Calculated properties

Formula; Symmetry; System; Functional; Remark; Result; experiment
triclinic MnO3H2; P1, #1; -; r2SCAN+rVV10; -; average volume per atom 8.1 Å³/atom; -
rhombohedral Bi3Tm2Tl5Te10; R-3m, #166; -; r2SCAN+rVV10; -; average volume per atom 34.2 Å³/atom; -
SmBi4; P4/nbm; -; r2SCAN+rVV10; -; formation enthalpy -0.18 eV/atom; -
rhombohedral IrTe6Br3; R-3c, #167; gap: HSE06, wavelength: 589, thickness: 500; PBE with spin-orbit coupling, by independent particles and with the shift to HSE06's gap, where absorption reaches 1 per μm; by direct transitions alone, 0.28 eV above the indirect gap; absorption onset (α = 1 μm⁻¹) with SOC 1.66 eV; -
orthorhombic AuRb3Ge4; Pmmn, #59; -; r2SCAN+rVV10; -; average volume per atom 32.3 Å³/atom; volume = 32.68 Å³/atom (diffraction)
hexagonal Hf2ErB6; P6/mmm, #191; -; PBE; 4f moments left out; magnetic moment 0.00 Bohr magnetons per atom; -
tetragonal MnBeO2; P-4m2, #115; -; r2SCAN+U+rVV10; -; calculated band-gap energy 2.68 eV; -
orthorhombic Al2BaO4; P212121, #19; -; DD-r2SCANH with spin-orbit coupling; -; calculated band-gap energy 7.59 eV; Al2BaO4 (P63): optical gap = 6.5 eV (roughly, at 10 K, by ultraviolet excitation spectroscopy, on a powder)
tetragonal GaMnKAs2; I-4m2, #119; transition: Néel; PBE+U linear response, Monte Carlo; -; Néel temperature from linear-response theory 217 K; -
orthorhombic IrMnAs; Pnma, #62; -; r2SCAN; -; formation enthalpy -0.33 eV/atom; -
orthorhombic TiCu2BaS4; Ama2, #40; -; PBE; -; formation enthalpy -1.19 eV/atom; -
hexagonal Ni17Pr2; P63/mmc, #194; -; r2SCAN; 4f moments left out; "site magnetic moment (max.) 0.66 μB; magnetisation μ_0M 0.44 T; absolute value of the spin polarization at E_F 66 %; energy by which FM order is favored over the best competing order 19 meV per magnetic atom"; -
orthorhombic Ba4PI4F; I222, #23; -; r2SCAN+rVV10; -; formation enthalpy -2.11 eV/atom; -
monoclinic ReV2O6; C2/m, #12; -; r2SCAN; -; "ρ_calc 6.86 g/cm³; signed distance to the hull of all other phases (positive above) 16 meV/atom; energy of cohesion 6.06 eV/atom; Fermi-level density of states 0.34 per eV per atom"; -
cubic OsW; Pm-3m, #221; no spin; r2SCAN; -; calculated band-gap energy 0.00 eV; OsW (phase not stated): band gap = 0 eV (a metal, no gap)
triclinic PbAgF6; P-1, #2; -; HSE06; -; calculated band-gap energy 2.68 eV; -
rhombohedral Bi3Cu2Cs7; R-3m, #166; -; r2SCAN; -; magnetic moment 0.00 Bohr magnetons per atom; -
LiTlSe2; P-3m1; -; HSEsol; -; formation enthalpy -0.60 eV/atom; -
triclinic FeRbI4; P-1, #2; -; r2SCAN+U+rVV10; -; ρ_calc 4.24 g/cm³; -
orthorhombic TcCsO4; Pnma, #62; -; r2SCAN; -; calculated direct band gap 4.08 eV; -
triclinic CdOsP8; P-1, #2; -; PBE; -; calculated band-gap energy 0.00 eV; -
LiCoO2; Pmma; -; HSE06; -; calculated band-gap energy 2.57 eV; -
monoclinic Gd4AsP2; C2/c, #15; -; r2SCAN; -; magnetic moment 0.00 Bohr magnetons per atom; -
triclinic MoLi2O3; P-1, #2; -; r2SCAN+U+rVV10; -; formation enthalpy -2.16 eV/atom; -
Zr2CI2; P-3m1; -; HSE06; -; calculated band-gap energy 0.00 eV; -
tetragonal Pd2Ba2K3Cl11; I4/mmm, #139; -; r2SCAN+rVV10; -; formation enthalpy -1.98 eV/atom; -
tetragonal AuTl2LiF6; I4/mmm, #139; -; HSE06; -; magnetic moment 0.00 Bohr magnetons per atom; -
CsPb2Br2Cl3; I4cm; -; PBE; -; magnetic moment 0.00 Bohr magnetons per atom; -
rhombohedral Cr2SrK2O8; R-3m, #166; -; r2SCAN; -; average volume per atom 14.9 Å³/atom; -
Cs2SiP2; Ibam; -; r2SCAN; -; ε_∞ (r2SCAN) 5.10; -
monoclinic Y2BaF8; C2/m, #12; -; r2SCAN; -; magnetic moment 0.00 Bohr magnetons per atom; -
RbV2Se4; Pnnm; -; r2SCAN+rVV10; -; "ρ_calc 4.77 g/cm³; signed distance to the hull of all other phases (positive above) 69 meV/atom; energy of cohesion 4.10 eV/atom"; -